First-principles data

formula & symmetry & case & method & remark & volume per atom [Å3/atom] & experimental value \\
\hline
C28H16N2 & C2/c & at 3 GPa & r2SCAN+D3(BJ) & - & 9 & C28H16N2 (C2/c) at ambient pressure: volume 10.38 Å³/atom (190 K, diffraction) \\
S2Se2TiZr & P-3m1, no. 164 & - & rev-vdW-DF2 & - & 22 & - \\
Ca2Ag & I4/mcm & - & PBEsol & - & 30 & - \\
As5Ga & Cc, no. 9 & at 8 GPa & rev-vdW-DF2 & - & 19 & - \\
CS2Sc4Se & P-1, no. 2 & +2.4% biaxial strain in the (001) plane & r²SCAN & - & 18 & - \\
C4H10N2S4 & P2_1/c, no. 14 & - & r2SCAN+D3(BJ) & - & 12 & - \\
Ag12AuIn3 & Fmm2, no. 42 & - & r²SCAN & - & 18 & - \\
TiNiSi-type GePtTi & - & - & r2SCAN+SOC & - & 16 & - \\
Cu2InSm2 & Cmmm, no. 65 & - & PBEsol & - & 22 & - \\
CuMg5Ni2O8 & P4/mmm, no. 123 & - & r2SCAN+rVV10 & doubtful & 9 & - \\
IrSr3 & P6_322, no. 182 & - & r2SCAN+rVV10 & - & 40 & - \\
AgGa2LaMg & I-4m2, no. 119 & - & TPSS & - & 22 & - \\